{"compound": "NiAs-type IrSn", "space_group": "P63/mmc", "method": "revTPSS", "volume per atom [Å3/atom]": 19.1, "experiment": "volume 19.05 Å³/atom (diffraction)"}
{"compound": "CZGS (Cu₂ZnGeS₄)", "space_group": "Aem2, orthorhombic", "method": "HSE06", "configurational energy (I4̄2m ordering taken as zero) [meV/atom]": 2.629}
{"compound": "KHgCl₃", "space_group": "Pm3̄m, cubic", "method": "PBEsol", "volume per atom [Å3/atom]": 28.5}
{"compound": "Zr₅MoSi₄", "space_group": "P4/m, tetragonal", "method": "PBEsol", "near-Fermi-level density of states (DOS, window half-width ≈ 0.2 eV) [states/eV per atom]": 0.469}
{"compound": "FeCo₂Zn", "space_group": "Fm3̄m, cubic", "method": "SevenNet-0 (machine-learned potential)", "heat of formation [eV atom⁻¹]": -0.10}
{"compound": "Pb4GeS4Se", "space_group": "R3m", "method": "r²SCAN", "volume per atom [Å3/atom]": 25.9}
{"compound": "BaYCuS₃", "space_group": "Cmcm, orthorhombic", "method": "mBEEF", "computed band-gap energy [eV]": 1.68}
{"compound": "ordered RbMo₀.₅W₀.₅Cl₆", "space_group": "R3̄m, rhombohedral", "system": "(0001) in-plane biaxial strain of +1.5%", "method": "r²SCAN", "volume per atom [Å3/atom]": 29.0}
{"compound": "ordered WReS₂.₅Te₁.₅", "space_group": "P3m1, trigonal", "system": "(0001) in-plane biaxial strain of -2%", "method": "SCAN+rVV10", "near-Fermi-level density of states (DOS, window half-width ≈ 0.4 eV) [states/eV per atom]": 0.309, "strain energy [meV/atom]": 12.21, "average of the two in-plane principal stresses (tension taken as positive) [GPa]": -4.974}
{"compound": "ordered Ga₀.₅Al₀.₅P₀.₅Sb₀.₅", "space_group": "Pmc2₁, orthorhombic", "method": "PET-OMat-S (machine-learned potential)", "heat of formation [eV atom⁻¹]": -0.28}
{"compound": "V2TaMn3", "space_group": "P4/mmm", "method": "MACE-MPA-0 (machine-learned potential)", "isotropic shear modulus μ (Hill approximation) [GPa]": 85.48, "Hill-averaged Young's modulus [GPa]": 230.0, "elastic modulus C11 [GPa]": 430.1, "elastic modulus C12 [GPa]": 132.0, "elastic modulus C13 [GPa]": 177.1, "elastic modulus C33 [GPa]": 396.2}
{"compound": "Ba₂InBi₅", "space_group": "I4mm, tetragonal", "method": "HSE06", "near-Fermi-level density of states (DOS, window half-width ≈ 0.2 eV) [states/eV per atom]": 0.556}
{"compound": "Pd₃TaTeSe₇", "space_group": "Pm, monoclinic", "system": "[001] axis strained by +2.4%, remaining dimensions unchanged", "method": "mBEEF", "computed band-gap energy [eV]": 0.00}
{"compound": "TlPbIBr₂", "space_group": "Cmc2₁, orthorhombic", "system": "at the lattice parameters of CsPbIBr₂", "method": "HSE06", "computed lowest direct band-gap energy E_dir [eV]": 3.502}
{"compound": "TaRu", "space_group": "P4/mmm, tetragonal", "system": "uniaxial strain ∥ [001]: +1.5%", "method": "WC", "R(589 nm) [%]": 54.08, "refractive index n (λ = 589 nm)": 4.426, "optical constant k at λ = 589 nm": 3.018, "refractive index n (λ = 193 nm)": 1.192, "optical constant k at λ = 193 nm": 3.131}
{"compound": "Mg₃S₂Te", "space_group": "Immm, orthorhombic", "method": "r2SCAN-L", "remark": "doubtful", "electron effective mass m* [m₀]": 0.33}
{"compound": "Y4Au3Zn", "space_group": "P4/mmm", "system": "-3% biaxial strain in the (001) plane", "method": "PBEsol", "near-Fermi-level density of states (DOS, window half-width ≈ 0.2 eV) [states/eV per atom]": 0.683, "average of the two in-plane principal stresses (tension taken as positive) [GPa]": -3.479}
{"compound": "Pt2Ni", "space_group": "P-3m1", "method": "SOGGA11", "computed band-gap energy [eV]": 0.00}
{"compound": "Ti₂SiSbTe₂", "space_group": "P4̄m2, tetragonal", "method": "r2SCAN+D3(BJ)", "elastic modulus C33 [GPa]": 148.5, "elastic modulus C44 [GPa]": 59.28, "ν (Hill average)": 0.256}
{"compound": "NbSn₃S₃Se₅", "space_group": "Pm, monoclinic", "method": "rev-vdW-DF2", "average distance from the Nb site to its 6 nearest neighbors [Å]": 2.541}
{"compound": "TiRu2MoN4", "space_group": "P-3m1", "system": "at 9 GPa", "method": "LAK", "near-Fermi-level density of states (DOS, window half-width ≈ 0.2 eV) [states/eV per atom]": 0.810}
{"compound": "hexagonal triberyllium dinitride", "system": "(0001) in-plane biaxial strain of +1.5%", "method": "DD-r2SCANH", "computed band-gap energy [eV]": 5.57, "experiment": "Be3N2 (Ia-3): band gap 3.8 eV (film, ellipsometry)"}
{"compound": "ReTe₂Cl₁₂", "space_group": "P1̄, triclinic", "system": "uniaxial strain ∥ [001]: +1.2%", "method": "rev-vdW-DF2", "highest spin magnetic moment among all atomic sites [μB]": 2.190, "strain energy [meV/atom]": 0.070, "uniaxial stress (tension positive) [GPa]": 0.226}
{"compound": "TaNi₇", "space_group": "C2/m, monoclinic", "method": "r²SCAN", "average distance from the Ni site to its 12 nearest neighbors [Å]": 2.515}